Simulation summary

Task: estimate the PBEsol+DMFT result for TbMn4Au (#216) (remark: not the ground state).
Answer: maximum dynamically screened moment of a d shell in the paramagnetic state 2.369 μB and maximum short-time (τ = 0) d-shell moment 2.915 μB

Task: estimate the LDA result for C3H9ClPb (#11).
Answer: calculated minimum vertical band gap 4.131 eV

Task: estimate the PBEsol result for Zn2SbNi3O8 (R-3m) (remark: not the ground state).
Answer: lowest zone-centre optic mode frequency (negative when imaginary) 142.4 cm^-1

Q: What does HSE06 give for Sr3MoO6 (#14) (+2% isotropic strain within the (100) plane)?
A: The calculated band gap is 3.6 eV.

Q: What does HSE06 give for SrZrSe3 (Pnma) (+1% uniaxial strain along [001], other dimensions held)?
A: The calculated band gap is 0.9 eV.

Task: estimate the r2SCAN result for MoRuAl (#187).
Answer: bulk modulus B0 230 GPa

Q: What does r2SCAN give for rutile NbO2 (P42/mnm)?
A: The bulk modulus B0 is 259 GPa.
As measured, NbO2 (tetragonal, I41/a) has a bulk modulus of 234.55 GPa (298 K, isothermal, Hill average from single-crystal constants, ultrasonic pulse).

Q: What does EV93 give for BaAg2ZrTeS2Se (P1) (remark: doubtful)?
A: The effective mass of electrons is 0.87 m_e.

Q: What does PBEsol give for wurtzite InAs (P63mc) (+1.6% biaxial strain in the (10-10) plane)?
A: The V/N is 29 A^3/atom.
In experiments on unstrained InAs (F-43m), the volume is 27.79 Å³/atom (diffraction).

Q: What does r2SCAN give for rutile MgF2 (P42/mnm)?
A: The calculated band gap is 8.1 eV.
Experiment gives it a band gap of 12.2 eV.

Q: What does PBEsol give for Hg4SSe2Te (#160) (+1.5% biaxial strain in (10-10), no Poisson relaxation)?
A: The strain-induced change in total energy is 4.279 meV/atom and the mean biaxial stress (tension positive) is 1.553 GPa.

Task: estimate the r²SCAN+D3(BJ) result for C14H4S12 (#2).
Answer: unit-cell parameter a 6.166 angstrom, lattice parameter b 6.379 angstrom, c 12.16 angstrom, density 2.036 g cm⁻³ and nearest-neighbor distance averaged over all atoms 1.437 angstrom

Q: What does PBEsol give for Cr2TaNbC4 (#166) (R-3m ordering, 20% unlike pairs)?
A: The E_form is -0.2 eV atom⁻¹.

Task: estimate the r2SCAN result for NaSrSb (#194).
Answer: V/N 32 A^3/atom

Task: estimate the rev-vdW-DF2 result for ZnSb2Te (#160).
Answer: lowest zone-centre optic mode frequency (negative when imaginary) 35.14 cm^-1

Task: estimate the r2SCAN result for MgZnO2 (Pmmn).
Answer: E_form -2.3 eV atom⁻¹

Q: What does r2SCAN give for YbMn2Ge2 (I4/mmm) (-0.8% biaxial strain in the (001) plane) (remark: not the ground state)?
A: The V/N is 19 A^3/atom.
Measurements on unstrained YbMn2Ge2 (I4/mmm) find a volume of 17.89 Å³/atom (diffraction).

Task: estimate the N12 result for ordered Ti0.8Zr0.2Fe (#123) (under 6 GPa).
Answer: electronic density of states near the Fermi level (within about 0.2 eV) 0.420 states/eV per atom

Q: What does r2SCAN give for gamma-yttrium disilicate (#14)?
A: The E_form is -3.6 eV atom⁻¹.

Task: estimate the SOGGA result for K2NaUBr6 (Fm-3m).
Answer: largest local magnetic moment (spin contribution) 2.882 μB

Task: estimate the r²SCAN+rVV10 result for ordered TiSe1.5Te0.5 (#160).
Answer: E_form -1.1 eV atom⁻¹

Q: What does HSE06 give for ordered InP0.6Sb0.4 (#44) (+3% isotropic strain within the (001) plane)?
A: The calculated band gap is 0.3 eV.

Q: What does r2SCAN give for AlMo8 (#139)?
A: The density is 9.455 g cm⁻³, the nearest-neighbor distance averaged over all atoms is 2.688 angstrom, the unit-cell parameter a is 9.424 angstrom, the c is 3.143 angstrom and the avg. NN distance at the Al site (8 neighbors) is 2.751 angstrom.

Q: What does r²SCAN+D3(BJ) give for ZrPt2S3Se3 (#156)?
A: The V/N is 21 A^3/atom.